MACE-MPA-0+D3(BJ) (machine-learned potential) predicts that As2Se3 (space group P21/c) has an atomic volume of 26 Å3/atom. In experiments on it, the volume is 25.93 Å³/atom (diffraction).

MACE-MPA-0 (machine-learned potential) predicts that monoclinic Ti₃CN₂ (space group P2₁/m, no. 11) has a lowest optical-branch frequency at the BZ center (negative for an imaginary mode) of 163.6 cm^-1.

GGA-PBE gives neutral v(Ge) (site 3 of 3) in trigonal Si₂CGe (space group P3m1, no. 156) (36 atoms per supercell) a DOS near EF (about ±0.4 eV) of 0.172 states/eV per atom.

PET-OMat-S (machine-learned potential) predicts that neutral v(Ge) (site 2 of 3) in trigonal SnGe₃Si₈ (space group P3m1, no. 156) (36-atom cell, chemical potentials of the pure elements) has a formation energy E_f of 3.5 eV.

GGA-PBE gives a neutral Sb-on-Ga antisite in GaAl4Sb5 (space group Cm) (50-atom cell) (remark: doubtful) a calculated maximum gap around the Fermi energy of 0.529 eV. Measurements on Al0.8Ga0.2Sb (alloy, F-43m) find a band gap of 1.49 eV (300 K, cast ingot, p-type 8.6e17 to 2.8e18 cm-3, optical).

r2SCAN+D3(BJ)-ATM predicts that neutral v(Cd) in rhombohedral ScCdInO₄ (scandium cadmium indium oxide) (space group R3m, no. 160) (49-atom cell, chemical potentials of the pure elements) has a formation energy E_f of 6.1 eV.

HSE06@PBE predicts that the (0 1 0) face of orthorhombic CaCdS₂O₈ (space group Amm2, no. 38) (3.5 Å thick) has a calculated minimum direct band gap of 5.146 eV.

SevenNet-0+D3(BJ) (machine-learned potential) predicts that tetragonal BaSnF₄ (barium tin fluoride) (space group P4/nmm, no. 129) has a formation enthalpy of -3.1 eV per atom.